Q: What does r2SCAN meta-GGA give for Ni2Mo3O8 (space group P63mc) (-1% uniaxial deformation along [0001]) (remark: doubtful: a label or description may not fit the structure that was computed)?
A: The density of states N(E) averaged over approximately EF ± 0.4 eV is 0.268 states/eV per atom, the near-EF spin polarization is -61.22 %, the highest spin moment of any atom is 1.645 μB, the energy difference ΔE with respect to the unstrained lattice is 0.731 meV atom⁻¹ and the tension-positive uniaxial stress is -1.715 GPa.
When unstrained Ni2Mo3O8 (hexagonal, polar honeycomb M2Mo3O8 type, P63mc) is measured, the ordered moment is 1.47 μB (single crystal, for Ni, 2 K, single-crystal neutron diffraction).

Q: What does DFT (PBEsol) give for Fe2NiB2 (space group P4/mbm)?
A: The lowest optical phonon frequency at Γ (imaginary shown as negative) is 142.9 cm⁻¹.

Task: estimate the HSE06 hybrid DFT result for SiO2 (space group P6322) (-0.8% uniaxial deformation along [0001]).
Answer: a-axis length 5.107 angstrom, unit-cell parameter c 8.484 angstrom, density ρ 2.082 g/cm^3, mean nearest-neighbour distance 1.601 angstrom, shortest O nearest-neighbour distance 1.596 angstrom and distance from O to its farthest first-shell neighbor 1.607 angstrom
Experimentally, unstrained SiO2 (phase not stated) has a density of 2.6 g/cm³ (not fused silica). Experimentally, unstrained SiO2 (β-tridymite (intermediate), P6322) has a = 5.01 Å.

Q: What does PET-MAD-S 1.6 (machine-learned potential) give for Pb2Zr3O8 (space group C2/m) (+1% biaxial strain in the (010) plane)?
A: The energy difference ΔE with respect to the unstrained lattice is 1.159 meV atom⁻¹ and the mean in-plane stress σ∥ (positive = tensile) is 1.147 GPa.

Task: estimate the rSCAN result for Ba2AgCuTe2F2 (space group P-4m2).
Answer: hole effective mass (harmonic mean over directions) 0.584 m0

Q: What does DFT (PBEsol) give for V8Cd (space group I4/mmm)?
A: The density of states N(E) averaged over approximately EF ± 0.2 eV is 1.298 states/eV per atom.

Q: What does DFT (PBEsol) give for SnHgS2 (space group P-3m1)?
A: The second-order elastic constant C44 is 5.46 GPa and the Poisson's ratio (Voigt–Reuss–Hill average) is 0.256.

Q: What does DFT-LDA give for Cs2PdSe2 (space group Immm)?
A: The hole effective mass (harmonic mean over directions) is 1.111 m0.

Q: What does LAK give for CuInNiSn2 (space group P3m1)?
A: The density of states N(E) averaged over approximately EF ± 0.2 eV is 0.394 states/eV per atom.

Q: What does LAK give for KLaBr4 (space group P4/mmm)?
A: The volume is 34.7 Å^3/atom.

Q: What does EAM (force field) give for Cu2Ag (space group C2/m) (remark: without LO-TO splitting)?
A: The highest Γ-point phonon frequency is 246 cm⁻¹.

Q: What does r2SCAN meta-GGA give for Ta8Nb2Pd (space group C2/m) (+0.8% uniaxial strain along [010])?
A: The distance from Nb to its farthest first-shell neighbor is 2.851 angstrom and the mean transverse strain ε_trans is -0.291 %.

Q: What does HSE06 hybrid DFT give for CaTi2In4 (space group I4/mmm)?
A: The density of states N(E) averaged over approximately EF ± 0.2 eV is 0.641 states/eV per atom, the Hill shear modulus is 42.33 GPa, the Hill-averaged Young's modulus is 106.9 GPa, the second-order elastic constant C11 is 118.1 GPa, the second-order elastic constant C12 is 63.20 GPa and the second-order elastic constant C13 is 45.92 GPa.

Q: What does DFT (PBEsol) give for Sc4GaC2Pb (space group P-6m2)?
A: The bulk elastic modulus is 95 GPa.

Task: estimate the HSE06+D3 result for C14H12Cl6Si2 (space group P-1) (remark: doubtful).
Answer: average electron effective mass 2.35 m0

Task: estimate the r2SCAN meta-GGA result for SrNiSb2O6 (space group R3).
Answer: volume 14.5 Å^3/atom

Q: What does r2SCAN meta-GGA give for MgTi3C (space group Pm-3m) (on the lattice of MgZr3C)?
A: The density of states N(E) averaged over approximately EF ± 0.2 eV is 0.764 states/eV per atom.

Task: estimate the MS0 result for Mn3Pt2Fe3 (space group R-3m) (under an applied pressure of 4.5 GPa) (remark: not the ground state; doubtful).
Answer: calculated VBM–CBM gap 0.00 eV

Task: estimate the N12 result for Pd6AlSb (space group Cmmm) (remark: doubtful: it includes the strain energy of another functional's geometry).
Answer: energy relative to the ordered P4/mmm structure 6.253 meV atom⁻¹

Q: What does r²SCAN+D3(BJ) give for Sc2BiSbSe6 (space group Cm) (+1.5% shear strain between [001] and [010])?
A: The calculated VBM–CBM gap is 1.16 eV.

Q: What does DFT-LDA give for C15 NbCr2 (+2% uniaxial deformation along [110])?
A: The density of states N(E) averaged over approximately EF ± 0.2 eV is 1.216 states/eV per atom.

Q: What does MACE-MPA-0 (machine-learned potential) give for VRu7 (space group Fm-3m)?
A: The lowest optical phonon frequency at Γ (imaginary shown as negative) is 66.46 cm⁻¹.

Task: estimate the HSE06 hybrid DFT result for Ba3Ga3Si2SbO14 (space group P321).
Answer: calculated Eg (direct) 5.468 eV

Q: What does DFT (PBEsol) give for Sr2Cu2GaGe3 (space group Amm2)?
A: The E_form is -0.44 eV per atom.